In experiments on BiNbO4 (phase not stated), the band gap is 2.6 eV. HSE06 gives BiNbO4 (Cmmm) a calculated band gap of 2.25 eV.
When unstrained BiSbSe2Te (phase not stated) is measured, the band gap is 0.3 eV (single crystal, approximate, bulk gap of topological insulator). HSE06 predicts that BiSbSe2Te (R3m) (+0.75% biaxial strain in the (0001) plane) has a calculated band gap of 0.66 eV.
LDA gives FeCo2NiB4 (Pm) (+2% (010) biaxial strain, out-of-plane dimension fixed) a calculated band gap of 0.00 eV.
GLLB-SC predicts that Cd2Zn2S3Se (Pm) has a calculated band gap of 1.91 eV.
PBEsol gives NaLaTi2O6 (Fm-3m) (at 1.5 GPa) a calculated band gap of 1.81 eV.
Experimentally, CuAl0.5Ga0.5O2 (alloy, R-3m) has a band gap of 2.84 eV (optical absorption). PBE0 gives Cu2GaAlO4 (P-3m1) a calculated band gap of 3.43 eV.
HSE06 gives In3P2As (P3m1) (-1.5% (0001) biaxial strain, out-of-plane dimension fixed) a calculated band gap of 1.10 eV.
PBE predicts that AuSn8Sb (C222) ((100) plane strained biaxially by +3%) has a calculated band gap of 0.00 eV.
When unstrained MgTe (β, wurtzite, P63mc) is measured, the band gap is 3.49 eV (direct). GW (G0W0@PBE) predicts that wurtzite MgTe ((11-20) plane strained biaxially by +2%) has a calculated band gap of 3.50 eV.
PBEsol gives ordered Ga1.5Al0.5NAs (Cm) a calculated band gap of 0.00 eV.
HSEsol gives ReSbBr (P-6m2) a calculated band gap of 0.00 eV.
PBEsol gives TiF2Br2 (Cmmm) a calculated band gap of 0.51 eV.
HSE06 gives Cr2Te3 (R-3) (under uniaxial strain of +3.6% in the [0001] direction) a calculated band gap of 0.00 eV.
r²SCAN gives CuNi2AuSn2 (P-3m1) (on the lattice of CuPd2AuSn2) a calculated band gap of 0.00 eV.
PBEsol predicts that an ultrathin sheet of BiSbTe3 (in-plane strain: +2%, biaxial) has a calculated band gap of 0.56 eV.
optB88-vdW predicts that ordered Ni2Ti0.5Zr0.5Si2 (Cmmm) has a calculated band gap of 0.00 eV.